## Ni2GaS3 (Cc), (010) surface, 10.8 Å film
DFT-r2SCAN results
vacuum work function: 5.52 eV

## RbCl3 (P-1)
DFT-HSE06 results
theoretical minimum direct band gap: 3.995 eV

## CdSn5Se6 (C2/m, #12)
PET-OMat-S (machine-learned potential) results
bulk modulus B: 47 GPa

## MoCu(110) slab (P4/mmm, #123), 5.4 Å film
DFT-HSE06 results
DOS near E_F (about ±0.2 eV): 0.926 states/eV per atom

## ordered Ta1.5Nb0.5WRu (Pmm2, #25)
HSEsol results
remark: doubtful: the average over energy may be far from the value at the Fermi level itself, and can even change the other way
DOS near E_F (about ±0.4 eV): 0.305 states/eV per atom

## Ta2MoSe4Te2 (P3m1), neutral Ta-on-Mo antisite, 36-atom cell, from the pure elements
MACE-MPA-0 (machine-learned potential) results
remark: doubtful: it includes the strain energy of another functional's geometry
E_f: 0.42 eV

## NbSi4C5 (I-4m2), neutral C vacancy (site 3 of 3), 50-atom cell
DFT-r2SCAN results
average outward movement of the atoms coordinating the defect site: -0.144 Å
maximum change in position of a host atom: 0.271 Å

## MgRh2Al (P4/mmm), In substituting for Mg, 1 in 8
MS-B86bl results
DOS near E_F (about ±0.4 eV): 0.276 states/eV per atom

## Mg3Sc3Rh2 (P-62m, #189), neutral antisite Sc on the Mg sublattice, 24-atom cell, from the pure elements
DFT-r2SCAN results
E_f: 0.25 eV

## Ti5Sn3O (P63/mcm, #193), neutral O interstitial, 36-atom cell
DFT-r2SCAN results
DOS near E_F (about ±0.4 eV): 0.614 states/eV per atom

## Zr2TiPdNi3As4 (P1), neutral As vacancy (9-fold site), 33-atom cell, from the pure elements
r²SCAN+rVV10 results
E_f: 3.47 eV

## Mg3Au2Zn2 (Cmmm, #65)
PET-MAD-S 1.6 (machine-learned potential) results
enthalpy of formation: -0.36 eV/atom

## ScAg2Zn(110) slab (P4mm, #99), 9.4 Å film
N12 results
remark: doubtful: it includes the strain energy of another functional's geometry
specific surface energy: 1.07 J/m^2

## silica (Ama2, #40), N at the O position (site 3 of 3), 1 in 24
DFT-r2SCAN results
cell spin magnetic moment: 1 Bohr magnetons
largest on-site spin moment: 0.612 Bohr magnetons

## SrP2 (P21/c, #14), Sb at the P position (site 2 of 3), 1 in 24
DFT-HSE06 results
theoretical width of the largest electronic gap close to E_F: 1.389 eV
theoretical highest occupied to lowest unoccupied eigenvalue gap: 1.389 eV
lab value: undoped SrP2 (P21/c): band gap = 1.3 eV (UV-vis spectroscopy)

## GaAlBP3 (P3m1, #156), neutral P-site vacancy (site 1 of 6), 48-atom cell
DFT (LDA) results
remark: doubtful: the moment doesn't fit the electron count, so bands are partly filled on this k-mesh
cell spin magnetic moment: 0.501 Bohr magnetons
largest on-site spin moment: 0.059 Bohr magnetons

## Mg2Pb3S4Se (R-3m, #166)
DFT-HSE06 results
theoretical E_gap: 0.88 eV

## indium(III) bromide (C2/m, #12), ultrathin sheet, 1 layer
rev-vdW-DF2 results
E_vac − E_VBM: 7.42 eV

## Ta2Sn3Se10 (P-1), neutral Ta vacancy, 30-atom cell
HISS results
DOS near E_F (about ±0.4 eV): 0.196 states/eV per atom

## K4ThO4 (C2/m)
DFT-r2SCAN results
remark: doubtful
hole eff. mass (directional harmonic avg.): 3.227 m₀

## YbNi5 (P6/mmm, #191), Fe at the Ni position (8-fold site), 1 in 30
DFT-PBEsol results
spin polarization P close to the Fermi level: -41.72 %
largest on-site spin moment: 2.575 Bohr magnetons

## ordered Al2Se1.5S1.5 (Cm, #8)
HSE06+D3(BJ) results
average volume per atom: 20.2 Å³/atom

## Ti2ZnN MAX phase, H at the N position, 1 in 8
PET-MAD-S 1.6 (machine-learned potential) results
substitutional energy: 4.53 eV

## Au2Ag3, (0001)-oriented film, about 12 Å thick ({111} on the underlying cubic axes), with Pd for the outermost Ag
DFT-PBEsol results
theoretical E_gap: 0.00 eV